Computed values

| formula | space group | theory | average volume per atom [A^3/atom] | experiment |
|---|---|---|---|---|
| GdNi₁₄O₁₆ | P4/mmm | r²SCAN+U | 9.7 | - |
| BeIBr | Pna2₁ | HSE06+D3 | 29.6 | - |
| MgCoAl4 | Pmma | DFT (r2SCAN) | 16.0 | - |
| BeSnTe₂ | I4̄2d | HSE06+D3 | 27.3 | - |
| Cd₂Ge₂AsP₃ | C2 | DFT (r2SCAN) | 23.1 | - |
| LiBiI₄ | P2/m | r²SCAN+D4 | 38.3 | - |
| K9Na3CdBe5F24 | R3 | r²SCAN+rVV10 | 14.1 | - |
| Ti3Pd5 | P4/mmm | DFT (r2SCAN) | 15.4 | - |
| Nd₂PdPtO₅ | P4₂/m | DFT (r2SCAN) | 13.6 | - |
| Re₂B | P6₃/mmc | DFT (r2SCAN) | 12.0 | - |
| CaMoO₄ (calcium molybdate) | I4₁/amd | hybrid DFT (HSE06) | 15.0 | CaMoO4 (I41/a): volume 12.99 Å³/atom (298 K, diffraction) |
| ScBeCH | R-3m | rev-vdW-DF2 | 9.1 | - |